{"compound": "trigonal ordered Sn0.25Si0.75", "space_group": "P3m1", "method": "GFN1-xTB (tight binding)", "remark": "without LO-TO splitting", "top zone-centre optical mode [cm⁻¹]": 448}
{"compound": "hexagonal CoPd", "space_group": "P-6m2", "system": "-2.4% uniaxial strain along [11-20]", "method": "PET-OMat-S (machine-learned potential)", "total energy per atom referenced to zero strain [meV/atom]": 5.417, "axial stress under uniaxial loading (tensile positive) [GPa]": -5.460}
{"compound": "In6PAs5", "space_group": "P3m1", "system": "+2.4% biaxial strain in the (0001) plane, other dimensions held", "method": "DFT (r2SCAN)", "remark": "without LO-TO splitting", "top zone-centre optical mode [cm⁻¹]": 302}
{"compound": "monoclinic GaAlO3", "space_group": "C2/m", "system": "-2% biaxial strain in the (001) plane", "method": "DFT (PBEsol)", "calculated minimum direct band gap [eV]": 3.852, "observed": "GaAlO3 (alloy, R-3c): band gap = 6.45 eV (film, XPS energy-loss onset)"}
{"compound": "CdV2O6", "space_group": "Fm-3m", "method": "PET-MAD-S 1.6+D3(BJ) (machine-learned potential)", "remark": "without LO-TO splitting", "top zone-centre optical mode [cm⁻¹]": 949}
{"compound": "tetragonal SrFeO2", "space_group": "P4/mmm", "system": "spins alternating (110) planes", "method": "DFT (LDA)", "maximum local spin moment [Bohr magnetons]": 1.605, "observed": "SrFeO2 (P4/mmm): ordered moment = 3.6 μB (for Fe, at 10 K, by neutron diffraction, on a powder)"}
{"compound": "hexagonal NbAl5", "space_group": "P6_322", "system": "+1.6% uniaxial strain along [0001], other dimensions held", "method": "PET-MAD-S 1.6 (machine-learned potential)", "remark": "without LO-TO splitting", "top zone-centre optical mode [cm⁻¹]": 343}
{"compound": "SnSSe", "system": "2D form", "method": "DFT (PBEsol)", "remark": "without LO-TO splitting", "top zone-centre optical mode [cm⁻¹]": 341}